Benchmark for AlP3O9 (P-3c1)

Volume: calculated: r2SCAN 12.34 Å³/atom; r²SCAN+rVV10 12.17 Å³/atom | lab: 12.20 Å³/atom (293 K, diffraction)